Measurements on AgO4I (I41/a) find a density of 5.57 g/cm³. Within PBE+D3(BJ), AgO4I [I-42m] is found to have a lattice constant a of 5.220 Å, a lattice constant c of 7.124 Å, a density of 5.112 g/cm³, a mean distance to the nearest neighbour of 1.915 Å, a shortest distance from O to its first shell of neighbours of 1.811 Å and a longest distance from O to its first shell of neighbours of 1.811 Å.
Within r2SCAN+rVV10, GeSnO2 [P4mm] (remark: without LO-TO splitting) is found to have a top optical phonon of 499 cm⁻¹.
LiCaAlAs2 [Pmmm] was studied in PET-OMat-S (machine-learned potential), where its shear modulus (Hill average) equals 12.27 GPa and its Young's modulus (Hill average) equals 32.99 GPa.
Within WC, a two-dimensional crystal of GeO<sub>2</sub>V<sub>2</sub> is found to have a net moment of 0.39 μB per atom.
magnesium antimonate [#113] was studied in MACE-MPA-0 (machine-learned potential), where its lowest optical phonon at the zone centre (negative if imaginary) equals 104.7 cm⁻¹.
AgLuO<sub>12</sub>V<sub>4</sub> [#2] (-0.5% biaxial strain in the (001) plane) was studied in DFT-PBEsol, where its calculated smallest direct gap equals 1.464 eV.
AuPd [#166] (+1% biaxial strain in the (0001) plane, other dimensions held) was studied in DFT-PBEsol, where its density of states within about 0.2 eV of the Fermi level equals 0.661 states/eV per atom, its mean Fermi velocity equals 5.032 10⁵ m/s, its energy relative to the unstrained cell equals 3.895 meV/atom and its mean in-plane stress, positive in tension equals 3.891 GPa.
Within DFT-PBEsol, Ni3Al4 [C2/m] (-2.4% uniaxial strain along [100], other dimensions held) is found to have a density of states within about 0.2 eV of the Fermi level of 0.482 states/eV per atom, an energy relative to the unstrained cell of 3.579 meV/atom and a uniaxial stress, positive in tension of -3.470 GPa.
Measurements on SiSe2 (Ibam) find a volume of 28.25 Å³/atom (diffraction). silicon diselenide [#180] was studied in DFT-PBE, where its volume equals 32.6 Å³ per atom.
Within MACE-MPA-0 (machine-learned potential), Al<sub>3</sub>N<sub>7</sub>Sc<sub>3</sub>Y [#107] is found to have an energy of formation of -1.47 eV per atom.
In2GaP3 [P3m1] was studied in GFN1-xTB (tight binding), where its volume equals 24.9 Å³ per atom.
HfSe<sub>6</sub>TaV [#156] (-1.5% biaxial strain in the (0001) plane) was studied in PBE+D3(BJ), where its density of states within about 0.2 eV of the Fermi level equals 0.455 states/eV per atom, its spin polarisation near the Fermi level equals 20.06 %, its largest spin moment on one atom equals 1.046 μB, its energy relative to the unstrained cell equals 4.235 meV/atom and its mean in-plane stress, positive in tension equals -1.921 GPa.
Within DFT-PBEsol, Ag<sub>2</sub>MgS<sub>4</sub>Si [#82] is found to have a volume of 21.0 Å³ per atom.
As measured, unstrained FeNi (P4/mmm) has a volume of 11.49 Å³/atom (diffraction). Within SevenNet-l3i5 (machine-learned potential), FeNi [#12] (-0.75% biaxial strain in the (001) plane) is found to have a volume of 11.4 Å³ per atom.
Al<sub>3</sub>Ga<sub>3</sub>PSb<sub>5</sub> [#156] was studied in DFT (LDA) (remark: doubtful: the gap is so narrow that the bands may be crossed or inverted), where its calculated band gap equals 0.07 eV.
Within DFT-r2SCAN, tungsten triselenide [#113] is found to have a mean electron mass of 1.82 electron masses.
Within DFT-r2SCAN, CsF<sub>9</sub>Ni<sub>3</sub>Rb<sub>2</sub> [#166] is found to have a largest spin moment on one atom of 1.740 μB.
Within DFT (LDA), niobium phosphide [#225] is found to have a density of states within about 0.2 eV of the Fermi level of 0.725 states/eV per atom and a mean Fermi velocity of 6.823 10⁵ m/s.
Within AM05, GeN<sub>4</sub>Si<sub>2</sub> [#160] (+2.4% uniaxial strain along [1-100]) is found to have a mean electron mass of 0.38 electron masses.
Au<sub>5</sub>Rb [#191] (+1.8% shear strain between [1-100] and [11-20]) was studied in PET-OMAD-S (machine-learned potential), where its energy relative to the unstrained cell equals 0.641 meV/atom and its shear stress equals 0.531 GPa.
CuGeO<sub>2</sub> [#129] was studied in MACE-MPA-0 (machine-learned potential) (remark: doubtful: it includes the strain energy of another functional's geometry), where its energy of formation equals -0.87 eV per atom.
Within DFT-r2SCAN, MoTa [#65] is found to have a lattice constant a of 3.225 Å, a lattice constant b of 4.668 Å, a lattice constant c of 4.450 Å, a density of 13.73 g/cm³ and a mean distance to the nearest neighbour of 2.748 Å.
selenium [#152] (+2.4% biaxial strain in the (0001) plane) was studied in PBE+D3(BJ), where its lowest optical phonon at the zone centre (negative if imaginary) equals 121.4 cm⁻¹.
Within DFT-PBEsol, As<sub>3</sub>LuW [#167] is found to have a density of states within about 0.2 eV of the Fermi level of 0.624 states/eV per atom.